DFT results

PbPt6PdRu2 in No. 139; DFT (r2SCAN); atomic volume: 16 A^3/atom
TlI in Fm-3m; r²SCAN+rVV10; atomic volume: 42 A^3/atom; vs expt.: TlI (Pm-3m): volume = 36.99 Å³/atom (diffraction)